[DFT-PBE] anti-CdI2-type ditantalum carbide, -1% biaxial strain in the (0001) plane: volume = 13.7 Å³/atom; vs experimental value: unstrained Ta2C (P-3m1): volume 13.77 Å³/atom (293 K, diffraction)
[DFT-PBEsol] MnFeB₂ [P2₁/m], -0.5% biaxial strain in the (001) plane: lattice constant a = 4.003 Å, lattice constant b = 2.935 Å, lattice constant c = 5.372 Å, density = 6.968 g/cm³, mean distance to the nearest neighbour = 1.958 Å, shortest distance from B to its first shell of neighbours = 1.786 Å
[MACE-MPA-0 (machine-learned potential)] EuPdCdZn [F-43m]: lowest optical phonon at the zone centre (negative if imaginary) = 55.12 cm⁻¹
[DFT-PBEsol] Pt₃Zn₃Sn₂ [Pm]: shortest distance from Pt to its first shell of neighbours = 2.550 Å, longest distance from Pt to its first shell of neighbours = 3.227 Å
[DFT-PBEsol] TiZr₂HfSi₄ [Pmm2]: volume = 16.8 Å³/atom
[DFT-r2SCAN] Sr₂Mn₂O₅ [Pbam] (remark: not the ground state): lattice constant a = 5.529 Å, lattice constant b = 10.86 Å, lattice constant c = 3.806 Å, density = 5.306 g/cm³, mean distance to the nearest neighbour = 2.062 Å, shortest distance from O to its first shell of neighbours = 1.889 Å; vs experimental value: a = 5.523, b = 10.761, c = 3.811 Å (diffraction, on the paper's own axes)
[DFT-r2SCAN] Hg₂Cd₃S₄Se [R3m] (remark: doubtful: it includes the strain energy of another functional's geometry): formation energy = -0.55 eV/atom
[DFT (LDA)] CuGaSi [P4/nmm], -1.5% biaxial strain in the (001) plane: density of states within about 0.2 eV of the Fermi level = 0.270 states/eV per atom, mean in-plane stress, positive in tension = -1.076 GPa
[DFT-PBEsol] MnAl (manganese aluminum) [Pm-3m] (remark: without LO-TO splitting): highest zone-center phonon frequency = 347 cm-1
[RPBE] HfTiN2 [P4/mmm]: calculated band gap = 0.00 eV
[DFT-PBEsol] Pt₃Cd₃Sn₂ [Pmm2]: density of states within about 0.2 eV of the Fermi level = 0.372 states/eV per atom
[DFT-PBE] Cd₆Se₃TeS₂ [P2] (remark: doubtful: it includes the strain energy of another functional's geometry): formation energy = -0.47 eV/atom